Task: estimate the HSE03 result for alpha-TeO2 in P41212.
Answer: calculated widest gap near the Fermi level 3.941 eV and calculated gap between filled and empty levels 3.941 eV
In experiments on it, the band gap is 3.58 eV (powder, 295 K, diffuse reflectance).

Task: estimate the HSE06 result for a (100) slab of TaFe2Pt in I-4m2 (5.6 Å slab).
Answer: work function 4.5 eV

Task: estimate the GGA-PBEsol result for a (10-10) slab of GdPdIn in P-62m (6.6 Å slab).
Answer: surface energy 1.4 J/m2

Q: What does r²SCAN give for Cs5KS6 in Amm2 (remark: doubtful)?
A: The hole mass (harmonic mean over directions) is 3.005 m_e.

Task: estimate the r²SCAN result for MnCu3N in Pm-3m.
Answer: net magnetic moment 0.9 μB/atom

Q: What does HSE06 give for Mg2In5Bi in Pbam (remark: doubtful: it includes the strain energy of another functional's geometry)?
A: The formation energy is 0.0 eV/atom.

Task: estimate the HSE06 result for a (010) slab of Mg2CdSe3 in Cc (12.7 Å slab).
Answer: electron affinity 3.7 eV

Task: estimate the rev-vdW-DF2 result for a (100) slab of TaRhCoZn in I-4m2 (8.0 Å slab) (remark: doubtful: it includes the strain energy of another functional's geometry).
Answer: surface energy 2.6 J/m2

Task: estimate the PET-OMat-S (machine-learned potential) result for AgCdHgAlS4 in Ama2.
Answer: bulk modulus 47 GPa

Q: What does HSE06 give for HfAuAl in F-43m?
A: The calculated widest gap near the Fermi level is 0.932 eV and the calculated gap between filled and empty levels is 0.932 eV.

Task: estimate the HSE06 result for a (100) slab of ordered Ge2.5Si1.5C in Imm2 (7.2 Å slab) (remark: doubtful).
Answer: work function 4.6 eV

Task: estimate the HSE06 result for a (110) slab of Ag2In3Bi in Fmm2 (9.9 Å slab).
Answer: density of states within about 0.2 eV of the Fermi level 0.289 states/eV per atom

Q: What does HSE03 give for ErCo2Si2 in I4/mmm?
A: The density of states within about 0.4 eV of the Fermi level is 0.264 states/eV per atom, the spin polarisation near the Fermi level is 0.84 % and the largest spin moment on one atom is 3.016 μB.

Q: What does r²SCAN give for a Mn substitutional on Al (Mn_Al) (site 1 of 2) in D022 TiAl3 (1 in every 27 substituted)?
A: The density of states within about 0.4 eV of the Fermi level is 0.486 states/eV per atom, the spin polarisation near the Fermi level is 4.10 %, the net spin moment of the cell is 3.255 μB and the largest spin moment on one atom is 3.753 μB.

Q: What does rMS-RPBEl give for a P substitutional on N (P_N) (site 2 of 3) in Ti8N4O in P-4m2 (1 in every 8 substituted)?
A: The density of states within about 0.4 eV of the Fermi level is 0.609 states/eV per atom.

Q: What does r²SCAN give for a neutral native Al interstitial (Al_i) in BaAl2S4 in P4/nbm (28 atoms per supercell, pure elements as reference)?
A: The formation energy is 3.0 eV.

Task: estimate the GGA-PBEsol result for a Ga substitutional on Zn (Ga_Zn) in Zn2Si3O8 in C2/m (1 in every 6 substituted).
Answer: substitution energy 1.6 eV

Task: estimate the r²SCAN result for a (110) slab of SrNiIn4 in Cmcm (4.3 Å slab).
Answer: mean distance to the nearest neighbour 2.718 Å, distance between the film's outermost nuclei 3.078 Å and shortest distance between two atoms 2.548 Å

Q: What does r²SCAN give for a Cd substitutional on Cu (Cd_Cu) (site 2 of 3) in ScCu2InO4 in C2/m (1 in every 8 substituted)?
A: The substitution energy is 0.6 eV.

Task: estimate the GGA-PBEsol result for a neutral Pb-on-I antisite (site 1 of 3) in Pb4AsI5 in P-1 (30-atom cell, from the pure elements) (remark: doubtful).
Answer: formation energy 2.8 eV

Task: estimate the GGA-PBEsol result for the (11-20) surface of Al2WO6 in P-31m (4.8 Å film).
Answer: ionization energy 7.5 eV

Task: estimate the PET-OMAD-S (machine-learned potential) result for MoRu6Al5 in Immm.
Answer: lowest optical phonon at the zone centre (negative if imaginary) 127.2 cm⁻¹

Q: What does Stillinger-Weber (force field) give for Cd4HgS3Se2 in R3m?
A: The lowest optical phonon at the zone centre (negative if imaginary) is 40.56 cm⁻¹.

Q: What does GGA-PBEsol give for Zr3NO in R-3?
A: The lowest optical phonon at the zone centre (negative if imaginary) is 138.5 cm⁻¹.